{"compound": "Mo3RuC2N2", "space_group": "P-3m1", "method": "DFT-LDA", "density of states within about 0.2 eV of the Fermi energy [states/eV per atom]": 0.400}
{"compound": "β-Co2P2O7", "method": "MACE-MPA-0 (machine-learned potential)", "mean atomic volume [Å³/atom]": 11, "experiment": "volume 11.36 Å³/atom (298 K, diffraction)"}
{"compound": "magnesium lead tin sulfide (MgPb2SnS4)", "space_group": "P2/m", "system": "under uniaxial strain of +2.4% in the [100] direction", "method": "DFT-LDA", "calculated Eg [eV]": 0.0}
{"compound": "aluminum sulfide (Al2S3)", "space_group": "Cc", "method": "HSE12s", "calculated Eg [eV]": 4.0, "experiment": "Al2S3 (α, P61): band gap 4.1 eV (300 K)"}
{"compound": "NbTaP2O10", "space_group": "Amm2", "method": "HSE06 hybrid DFT", "remark": "without LO-TO splitting", "top zone-centre optical mode [1/cm]": 1120}
{"compound": "NbNi2Si3", "space_group": "P-4m2", "method": "HSE06 hybrid DFT", "density of states within about 0.2 eV of the Fermi energy [states/eV per atom]": 0.319, "GH [GPa]": 64.97, "E_Hill [GPa]": 173.8, "C11 [GPa]": 311.0, "C12 [GPa]": 90.22, "C13 [GPa]": 132.1}
{"compound": "intermetallic HfNbCu", "space_group": "P4/nmm", "method": "PBEsol+DMFT", "calculated Eg [eV]": 0.0}
{"compound": "BeK2GeTe4", "space_group": "I-4", "method": "r2SCAN meta-GGA", "E_form [eV atom⁻¹]": -0.7}
{"compound": "intermetallic Ru3Al", "space_group": "Fm-3m", "method": "revTPSS", "magnetic moment per atom [μB per atom]": 0.3}
{"compound": "intermetallic MgGa3", "space_group": "Pm-3m", "method": "SCAN", "remark": "doubtful", "⟨vF⟩ [10⁵ m/s]": 12.81}
{"compound": "intermetallic NiPt5Fe2", "space_group": "I4/mmm", "system": "-1.2% equibiaxial strain in (001)", "method": "r2SCAN meta-GGA", "lattice parameter along the a axis [Å]": 5.414, "c lattice constant [Å]": 7.662, "crystallographic density Dx [g/cc]": 16.94, "average nearest-neighbour interatomic distance [Å]": 2.707, "minimum first-shell distance around Ni [Å]": 2.707, "d_max from Ni to its first coordination shell [Å]": 2.708}
{"compound": "Na2HgTe2", "space_group": "P21/m", "method": "SG4", "mean atomic volume [Å³/atom]": 27}
{"compound": "intermetallic HfAl2", "space_group": "P6/mmm", "method": "DFT (PBEsol)", "density of states within about 0.4 eV of the Fermi energy [states/eV per atom]": 0.528, "highest zone-center phonon frequency of the computed cell [1/cm]": 424.3}
{"compound": "BaCN2", "space_group": "R-3m", "system": "-1% equibiaxial strain in (0001)", "method": "GW (G₀W₀@r2SCAN)", "calculated lowest direct band-gap energy E_dir [eV]": 5.831}
{"compound": "Sc4CdC2S", "space_group": "P-6m2", "method": "DFT (PBEsol)", "remark": "without LO-TO splitting", "top zone-centre optical mode [1/cm]": 542}
{"compound": "Ga4Te2SeS", "space_group": "R3m", "method": "rVV10", "mean atomic volume [Å³/atom]": 28}
{"compound": "mercury zinc telluride (HgZn2Te3)", "space_group": "P3m1", "method": "PET-OMat-S (machine-learned potential)", "lowest ω_opt(Γ) (< 0 if imaginary) [1/cm]": 25.28}
{"compound": "intermetallic TiPdAu", "space_group": "I4mm", "system": "-1% equibiaxial strain in (110)", "method": "SCAN", "mean atomic volume [Å³/atom]": 15}
{"compound": "yttrium scandium oxide (YScO3)", "space_group": "R3c", "method": "r2SCAN meta-GGA", "crystallographic density Dx [g/cc]": 4.706, "average nearest-neighbour interatomic distance [Å]": 2.099, "lattice parameter along the a axis [Å]": 5.563, "c lattice constant [Å]": 14.37, "mean bond length between the Sc site and its 6 nearest neighbours [Å]": 2.126, "experiment": "YScO3 (perovskite, Pnma): density 4.931 g/cm³ (from unit-cell volume)"}
{"compound": "Cu3Sn", "space_group": "P63/mmc", "system": "-2% biaxial strain in the (0001) plane", "method": "DFT (PBEsol)", "remark": "doubtful", "density of states within about 0.2 eV of the Fermi energy [states/eV per atom]": 0.295, "energy relative to the unstrained structure [meV atom⁻¹]": 6.039}
{"compound": "GeS2", "space_group": "I4/mcm", "method": "DFT-LDA", "mean atomic volume [Å³/atom]": 18, "experiment": "GeS2 (I-42d): volume 22.88 Å³/atom (diffraction)"}
{"compound": "aluminum indium gallium arsenide (AlIn2Ga2As5)", "space_group": "Cm", "method": "r2SCAN meta-GGA", "harmonic mean of the directional hole effective masses [m0]": 0.121, "highest zone-center phonon frequency of the computed cell [1/cm]": 352.4, "energy relative to the composition-weighted average of Al3Ga2As5 and In3Ga2As5 in their Imm2 forms [meV atom⁻¹]": 3.127}
{"compound": "Al4SiGe3P4", "space_group": "Cm", "system": "+2% (001) biaxial strain, out-of-plane dimension fixed", "method": "DD-r2SCANH", "calculated Eg [eV]": 1.2}
{"compound": "lanthanum silver telluride (LaAgTe2)", "space_group": "P-42_1m", "method": "HSE06 hybrid DFT", "mean atomic volume [Å³/atom]": 34}